| formula | symmetry | case | functional | remark | result | lab value |
|---|---|---|---|---|---|---|
| hexagonal TiNbCo6 | P-6m2 | - | SevenNet-l3i5 (machine-learned potential) | - | enthalpy of formation -0.23 eV atom⁻¹ | - |
| cubic AuIn2 | Fm-3m | - | PBE+D3 | - | D(E) averaged from about 0.2 eV below to about 0.2 eV above EF 0.347 states/eV per atom; average Fermi velocity 11.59 10⁵ m/s | - |
| zircon (ZrSiO4) | - | - | r²SCAN | doubtful: it includes the strain energy of another functional's geometry | enthalpy of formation -3.47 eV atom⁻¹ | formation enthalpy -2023.8 kJ/mol (zircon, 298 K) |
| rocksalt LiCl | Fm-3m | - | PBE | - | atomic volume 17.0 Å^3/atom | volume 17.00 Å³/atom (diffraction) |
| rhombohedral ordered Li2Se0.5S0.5 | R-3m | 1/1 superlattice | PBE | - | enthalpy of formation -1.31 eV atom⁻¹ | - |
| cuprite Cu2O | - | under biaxial strain of +1.5% in the (001) plane | HSE06 | - | theoretical lowest direct band-gap energy E_dir 2.005 eV | unstrained Cu2O (Pn-3m): band gap 2.17 eV (300 K, direct) |
| L12 Pt3Ag | Pm-3m | - | r²SCAN | - | minimum optical phonon frequency ω_min at the Γ point (imaginary modes negative) 120.0 cm-1; electron-phonon interaction constant lambda 0.407; electronic mean free path ℓ at 300 K 11.32 nm | - |
| L12 LuAl3 | Pm-3m | - | r²SCAN | - | intraband plasma frequency ωp (isotropic average) 6.214 eV; directionally averaged resistivity–mean free path product 13.39 10⁻¹⁶ Ω m²; Poisson's ratio (Voigt–Reuss–Hill average) 0.169; polycrystalline P-wave velocity 5.647 km/s; polycrystalline transverse sound velocity 3.563 km/s; θD from the mean sound velocity 445.6 K | - |
| Sr2MoWO8 | I-4 | - | PBEsol | - | bulk elastic modulus 72 GPa | - |
| 3C-GaP | - | - | PBEsol | - | directional harmonic mean hole mass ⟨1/mh*⟩⁻¹ 0.206 mₑ; maximum phonon frequency at Γ (simulation cell) 359.1 cm-1 | hole mass 0.6 m_e (cubic) |
| rhombohedral RbLaO2 | R-3m | - | PET-OMAD-S (machine-learned potential) | - | atomic volume 19.2 Å^3/atom | volume 19.82 Å³/atom (diffraction) |
| rhombohedral VTiC | R3m | - | PET-MAD-S 1.6 (machine-learned potential) | - | minimum optical phonon frequency ω_min at the Γ point (imaginary modes negative) 257.4 cm-1 | - |
| delta-TiH2 | - | - | PBE | - | D(E) averaged from about 0.2 eV below to about 0.2 eV above EF 0.585 states/eV per atom; average Fermi velocity 1.894 10⁵ m/s | - |
| tetragonal ordered Mg0.5Zn0.5Se | P-4m2 | - | PBEsol | - | mass per unit volume 4.240 g/cc; mean nearest-neighbour (NN) spacing 2.483 Å; a 4.081 Å; lattice parameter c 5.823 Å; average Zn-site bond length (4 nearest neighbors) 2.459 Å | - |
| cubic PdSbS | P213 | at the lattice parameters of NiSbS | LDA | - | D(E) averaged from about 0.4 eV below to about 0.4 eV above EF 0.359 states/eV per atom | - |
| tetragonal IrCu | P4/mmm | - | PBE | - | enthalpy of formation 0.26 eV atom⁻¹ | - |
| B1 CaS | - | - | PBE | - | me* 0.43 mₑ | - |
| rutile SnO2 | P42/mnm | - | revPBE+D3 | doubtful: the gap is so narrow that the bands may be inverted | directional harmonic mean hole mass ⟨1/mh*⟩⁻¹ 1.558 mₑ | - |
| tetragonal LaAl4 | I4/mmm | - | PBEsol | - | resistivity ρ at 300 K 19.8 uOhm cm | - |
| trigonal HfSiC2 | P3m1 | - | PBEsol | - | elastic stiffness c13 133.3 GPa; elastic stiffness c33 237.7 GPa; elastic stiffness c44 45.26 GPa; Poisson's ratio (Voigt–Reuss–Hill average) 0.338; polycrystalline P-wave velocity 5.887 km/s; polycrystalline transverse sound velocity 2.911 km/s | - |
| cubic TaCu2Ga | Fm-3m | - | PET-OMAD-S (machine-learned potential) | without LO-TO splitting | highest phonon wavenumber at q = 0 (without LO–TO splitting) 187 cm-1 | - |
| half-Heusler TiCoSb | F-43m | at 4 GPa | PBEsol | without LO-TO splitting | highest phonon wavenumber at q = 0 (without LO–TO splitting) 277 cm-1 | TiCoSb (half-Heusler, F-43m) at ambient pressure: highest zone-centre phonon 264 cm⁻¹ (300 K, Raman spectroscopy) |
| AuCu3-type Pd3Lu | - | - | PBEsol | - | mass per unit volume 12.63 g/cc; mean nearest-neighbour (NN) spacing 2.843 Å; a 4.020 Å; average Lu-site bond length (12 nearest neighbors) 2.843 Å | a = 4.036 Å (diffraction) |
| orthorhombic ordered Si0.5Ge0.25Sn0.25 | Fmm2 | ε = -1.5% along [010], all other strain components zero | r²SCAN | - | mean nearest-neighbour (NN) spacing 2.437 Å; shortest Si–neighbor distance in the first coordination shell 2.377 Å; largest Si–ligand distance in the first coordination shell 2.613 Å | - |